Calculated properties

Formula, Space group, Case, Theory, Remark, low-frequency dielectric constant, observed
BeCaSbH, "P3m1, No. 156", -, AM05, -, 16.2, -
Cd2Zn3S4Se, I-4m2, -, DFT (r2SCAN), -, 9.2, -
LiNbO3-type zinc metatitanate, "R3c, No. 161", -4.5% uniaxial strain parallel to [0001], r²SCAN+D3(BJ)-ATM, -, 38.8, unstrained ZnTiO3 (R-3): static permittivity = 19 (microwave dielectric resonator)
TaSrNO₂, "I4cm, No. 108", -, DFT-PBEsol, doubtful, 47.4, "TaSrNO2 (alloy, I4/mcm): static permittivity = 80 (film, capacitance)"
LuLaS₃, "Cmcm, No. 63", -, DFT (r2SCAN), -, 17.9, -
ordered In₀.₂₅Al₀.₇₅Sb, "I4̄2m, No. 121", "biaxially strained by +2% in the (100) plane, cell otherwise fixed", DFT-PBEsol, doubtful, 15.5, -
ordered SrS₀.₇₅Se₀.₂₅, "P4/mmm, No. 123", under 0.5 GPa pressure, DFT-PBEsol, -, 11.5, -
LuBaO₆I, "P312, No. 149", -, DFT (r2SCAN), -, 10.3, -
Cd2BeSeTe2, Imm2, -, DFT-PBEsol, doubtful, 12.0, -
BaAl2Se4, I422, -, DFT-PBEsol, -, 9.5, -
SnGa₂MgN₄, "I4̄2m, No. 121", -, DFT (r2SCAN), -, 10.1, -
Ga₂Cu₂TeS₃, "C2, No. 5", -, DFT-PBEsol, doubtful, 13.0, -